At the PBEsol+U level, layered LCO (#166) ((10-10) plane strained biaxially by -3%) shows a calculated E_gap of 2.40 eV.
At the GW (G₀W₀@PBE) level, galena (lead(II) sulfide) (#225) ((001) plane strained biaxially by +2.4%) shows a calculated E_gap of 0.88 eV. Experimentally, unstrained PbS (Fm-3m) has a band gap of 0.41 eV (direct).
According to GW (G₀W₀@PBE), NaCl-type barium selenide ((001) plane strained biaxially by -2%) has a calculated E_gap of 2.98 eV. When unstrained BaSe (NaCl type, Fm-3m) is measured, the band gap is 3.42 eV (single crystal, 2 K, indirect, X conduction band to Gamma valence band).
According to DFT (r2SCAN), tetragonal ordered K0.5Na0.5I (#123) has a calculated E_gap of 4.26 eV.
According to GW (G₀W₀@PBE), rock-salt SrSe (Fm-3m) has a calculated E_gap of 3.47 eV. Measurements on SrSe (Fm-3m) find a band gap of 3.81 eV (NaCl type, single crystal, 2 K, indirect, X conduction band to Gamma valence band).
According to DFT (PBE), BV2 (P-3m1) (on the lattice of CV2) has a calculated E_gap of 0.00 eV.
According to HSE06@PBE, monoclinic calcium cyanamide (CaCN2) (#12) has a calculated E_gap of 4.84 eV.
At the LAK level, gamma-magnesium orthosilicate (+2.4% uniaxial strain parallel to [001]) shows a calculated E_gap of 5.98 eV. In experiments on unstrained Mg2SiO4 (forsterite, Pnma), the optical gap is 7.5 eV (single crystal, onset of absorption, possibly excitonic, band gap may be higher, optical transmission).
According to GW (G₀W₀@PBE), NaCl-type rubidium hydride has a calculated E_gap of 5.26 eV. When it is measured, the band gap is 4.91 eV (powder, optical transmission).
At the DFT-LDA level, trigonal ordered AlP0.5As0.5 (#156) shows a calculated E_gap of 1.58 eV.
At the HSE06@PBE level, trigonal AlYN2 (#156) ((0001) plane strained biaxially by -1%) shows a calculated E_gap of 2.88 eV.
According to PBE+SOC, B1 hafnium nitride ((110)-plane biaxial strain: -3.6%, cell clamped out of plane) has a calculated E_gap of 0.00 eV. Experiment gives unstrained HfN (Fm-3m) a band gap of 0 eV (a metal, no gap).
At the hybrid DFT (HSE06) level, CuS2 (Pa-3) shows a calculated E_gap of 0.00 eV. In the lab, CuS2 (Pa-3) shows a band gap of 0 eV (a metal, no gap).
At the DFT (PBE) level, wurtzite boron phosphide shows a calculated E_gap of 1.06 eV. Experimentally, BP (adamantine, F-43m) has a band gap of 2.0 eV (300 K).
At the GW (G₀W₀@PBE) level, rhombohedral RbO3Cl (#160) shows a calculated E_gap of 8.61 eV.
According to B3LYP, fluorite-type barium fluoride ((111) plane strained biaxially by -2%) has a calculated E_gap of 9.17 eV. In experiments on unstrained BaF2 (cubic fluorite, Fm-3m), the band gap is 11.0 eV.